Simulation summary

crystal	symmetry	system	experiment	theory	remark	result
rock-salt NZr	Fm-3m, #225	-	shear modulus 153 GPa (rock salt, average shear modulus), Young's modulus 500 GPa (cubic), C11 471 GPa (295 K, neutron scattering), C12 88 GPa (rock salt)	PBEsol	-	DOS near EF (about ±0.2 eV) 0.325 states/eV per atom; ⟨vF⟩ 10.38 10⁵ m/s; VRH shear modulus G 161.9 GPa; Young's modulus (Voigt–Reuss–Hill average) 404.9 GPa; elastic stiffness c11 589.5 GPa; elastic stiffness c12 110.1 GPa
NaCl-type BiU	-	-	ordered moment 3 μB (for U)	HSE06	-	DOS near EF (about ±0.2 eV) 0.121 states/eV per atom; spin polarisation in the vicinity of the Fermi level 64.23 %; maximum site-projected spin moment 2.827 Bohr magnetons
hexagonal As2NiTi6	P-62m, #189	-	-	HSE06	-	DOS near EF (about ±0.2 eV) 0.551 states/eV per atom
tetragonal HfRh6Sn	P4/mmm, #123	-	-	M06-SX	-	DOS near EF (about ±0.2 eV) 0.318 states/eV per atom
tetragonal CoPd2Pt	I-4m2, #119	-	-	TM	-	DOS near EF (about ±0.2 eV) 1.117 states/eV per atom; ⟨vF⟩ 3.039 10⁵ m/s; spin polarisation in the vicinity of the Fermi level -42.17 %; maximum site-projected spin moment 2.123 Bohr magnetons
rhombohedral Si4Zr5	R-3m, #166	+2.25% biaxial strain in the (0001) plane, other dimensions held	-	PBEsol	-	DOS near EF (about ±0.2 eV) 0.376 states/eV per atom; average in-plane normal stress (+ tensile, − compressive) 5.156 GPa
TiNiGe	P-62m	-1.6% biaxial strain in the (10-10) plane	-	optPBE-vdW	-	DOS near EF (about ±0.2 eV) 0.643 states/eV per atom; E(ε) − E(0) 5.581 meV/atom; average in-plane normal stress (+ tensile, − compressive) -4.068 GPa
tetragonal HgIn2Pt3	P4/mmm, #123	-	-	BEEF-vdW	doubtful: it relaxed to a cell whose proportions differ from the given one's by over 8%	DOS near EF (about ±0.2 eV) 0.451 states/eV per atom
trigonal PdTe2	P-3m1, #164	-3% biaxial strain in the (10-10) plane	-	LDA	-	DOS near EF (about ±0.2 eV) 0.475 states/eV per atom; ⟨vF⟩ 6.660 10⁵ m/s; average in-plane normal stress (+ tensile, − compressive) -3.390 GPa
MoFe2B4	Immm	+1% biaxial strain in the (001) plane	-	r²SCAN	-	DOS near EF (about ±0.2 eV) 0.446 states/eV per atom; spin polarisation in the vicinity of the Fermi level -25.14 %; maximum site-projected spin moment 1.492 Bohr magnetons; E(ε) − E(0) 2.919 meV/atom; average in-plane normal stress (+ tensile, − compressive) 5.688 GPa
TiIn2AlO6	R3	-1% biaxial strain in the (0001) plane	-	r2SCAN-L	-	DOS near EF (about ±0.2 eV) 0.455 states/eV per atom; spin polarisation in the vicinity of the Fermi level 94.62 %; maximum site-projected spin moment 0.780 Bohr magnetons
tetragonal InMo	P4/nmm, #129	-	-	LDA	-	DOS near EF (about ±0.2 eV) 0.514 states/eV per atom
tetragonal AuTi2V	P4/mmm, #123	-	-	HSE06	-	DOS near EF (about ±0.2 eV) 0.741 states/eV per atom; ⟨vF⟩ 4.346 10⁵ m/s; energy relative to the P42/mmc phase -7.75 meV/atom
rock-salt InN	-	-	-	rev-vdW-DF2	-	DOS near EF (about ±0.2 eV) 0.114 states/eV per atom; VRH shear modulus G 98.08 GPa; Young's modulus (Voigt–Reuss–Hill average) 244.4 GPa; elastic stiffness c11 263.2 GPa; elastic stiffness c12 108.9 GPa; elastic stiffness c44 115.2 GPa
rhombohedral Hf3MoN3	R3m, #160	at 1.5 GPa	-	r²SCAN	-	DOS near EF (about ±0.2 eV) 0.663 states/eV per atom
CaIrGaSn	Cmc21	at 2 GPa	-	HSE06	-	DOS near EF (about ±0.2 eV) 0.366 states/eV per atom
Co3Rh3Pt2	Pmm2	-	-	PBEsol	-	DOS near EF (about ±0.2 eV) 1.186 states/eV per atom; spin polarisation in the vicinity of the Fermi level -17.02 %; maximum site-projected spin moment 1.947 Bohr magnetons
Mg2CoCuO6	R3	-	-	optPBE-vdW	-	DOS near EF (about ±0.2 eV) 0.799 states/eV per atom; spin polarisation in the vicinity of the Fermi level -7.52 %; maximum site-projected spin moment 0.940 Bohr magnetons
cubic ordered Mg0.5Zn0.5Pt3	Fm-3m, #225	-1.6% biaxial strain in the (111) plane	-	PBEsol	-	DOS near EF (about ±0.2 eV) 0.844 states/eV per atom; E(ε) − E(0) 10.80 meV/atom; average in-plane normal stress (+ tensile, − compressive) -7.663 GPa
orthorhombic PtY3	Cmcm, #63	at 6 GPa	-	r²SCAN	-	DOS near EF (about ±0.2 eV) 1.104 states/eV per atom
cubic CuPo	F-43m, #216	-	-	TASK	-	DOS near EF (about ±0.2 eV) 0.719 states/eV per atom; ⟨vF⟩ 6.575 10⁵ m/s
hexagonal O3Os	P6/mmm, #191	-	-	TM	-	DOS near EF (about ±0.2 eV) 0.480 states/eV per atom; ⟨vF⟩ 6.091 10⁵ m/s
cubic OSSc2Zr6	Fm-3m, #225	-	-	LDA	-	DOS near EF (about ±0.2 eV) 0.753 states/eV per atom
trigonal AgAuPdSn2	P3m1, #156	-	-	PBEsol	-	DOS near EF (about ±0.2 eV) 0.315 states/eV per atom